Simulation summary

Ru in Fm-3m; r2SCAN+rVV10; mean atomic volume: 13.5 Å³/atom [measured: Ru (P63/mmc): volume 13.57 Å³/atom (diffraction)]
CsI3 in Pnma, (010) surface, 10.2 Å film; DFT-LDA; computed energy band gap: 1.76 eV [measured: bulk CsI3 (Pnma): band gap 1.79 eV (single crystal)]
MgZn4O5 in I4/mmm, #139, (110) facet, 4.3 Å slab; B3LYP; computed min. direct gap: 3.543 eV [measured: Zn0.8Mg0.2O (alloy, Fm-3m): smallest direct gap 4.73 eV (film, abstract says band gap)]
CoSe in P4/nmm, sheet, 3 layers; PBE+D3(BJ); average nearest-neighbor distance: 2.304 Å; thickness t measured between outermost atomic centres: 13.53 Å; average interlayer spacing: 5.314 Å
Au3AgIn in P3m1, neutral Au vacancy (next to 3 Ag, 6 Au and 2 In), 30-atom cell, from the pure elements; PET-OMAD-S (machine-learned potential); E_f: 0.40 eV
Ag3Ir in Pm-3m, #221; DFT (PBE); mean atomic volume: 16.8 Å³/atom
CsRbO6Cl2 in R3m, #160; DFT-LDA; m_e*: 1.69 m_e
rock salt SnSe in Fm-3m, #225, neutral Sn_i, supercell of 32 atoms, under selenium-rich conditions; vdW-DF-cx (remark: doubtful: it includes the strain energy of another functional's geometry); E_f: 4.37 eV
In2Ga4AsSb5 in Pm, neutral Ga vacancy (site 3 of 4), 24-atom cell; DFT-LDA; density of states within about 0.4 eV of the Fermi energy: 0.196 states/eV per atom
Al4As3P in P-43m; DFT (PBE); mean electronic dielectric constant ε_∞: 9.052; n_avg (long-wavelength limit, mean over directions): 3.009; signed birefringence (n_ε − n_ω): 0.000
MgCdS2, (11-20) film, about 8 Å thick ({110} on the underlying cubic axes), with Te for the outermost S; WC; E_vac − E_CBM: 3.72 eV
SnGe7 in P-43m, #215, neutral Va_Sn, supercell of 32 atoms, under germanium-rich conditions; MACE-MPA-0 (machine-learned potential); E_f: 1.81 eV